DFT results

| Crystal | Symmetry | System | observed | Method | Remark | Result |
|---|---|---|---|---|---|---|
| L12 Ni3Co | Pm-3m | ε_biax = +2.4% in the (001) plane, all other strains zero | unstrained Ni3Co (alloy, Fm-3m): ordered moment 1.9 μB (for Co, neutron diffuse scattering) | r²SCAN | doubtful: the cells may be in different spin or electronic states, so their differences needn't come from the stated change | density of states within about 0.2 eV of the Fermi level 1.139 states/eV per atom; mean Fermi velocity 2.774 10⁵ m/s; spin polarisation near the Fermi level -75.79 %; largest spin moment on one atom 2.083 μB; energy relative to the unstrained cell 14.47 meV/atom; mean in-plane stress, positive in tension 7.983 GPa |
| Ti4CN | I-4m2 | - | - | HISS | - | density of states within about 0.2 eV of the Fermi level 0.330 states/eV per atom |
| CaNi2InZn2 | P-3m1 | - | - | r²SCAN | - | density of states within about 0.2 eV of the Fermi level 0.384 states/eV per atom |
| Rh3Al5 | P4mm | - | - | r²SCAN+SOC | - | density of states within about 0.2 eV of the Fermi level 0.431 states/eV per atom |
| Hf2VS3Se3 | R3 | - | - | r²SCAN+rVV10+SOC | - | density of states within about 0.2 eV of the Fermi level 0.318 states/eV per atom; largest spin moment on one atom 1.400 μB; largest orbital moment on one atom, in size 0.045 μB |
| AgLaRu2Ge2 | P4mm | - | - | rev-vdW-DF2 | - | density of states within about 0.2 eV of the Fermi level 0.327 states/eV per atom |
| RuCu4 | I4/mmm | - | - | GGA-PBEsol | - | density of states within about 0.2 eV of the Fermi level 0.678 states/eV per atom; shear modulus (Hill average) 66.38 GPa; Young's modulus (Hill average) 179.0 GPa; elastic constant C11 287.4 GPa; elastic constant C12 149.1 GPa; elastic constant C13 168.4 GPa |
| Ta2RuAl | Immm | - | - | GGA-PBEsol | - | density of states within about 0.2 eV of the Fermi level 0.671 states/eV per atom; mean Fermi velocity 3.895 10⁵ m/s; shear modulus (Hill average) 98.76 GPa; Young's modulus (Hill average) 256.0 GPa; Drude plasma energy (mean over directions) 4.670 eV; resistivity times mean free path, ρλ (mean over directions) 10.35 10⁻¹⁶ Ω m² |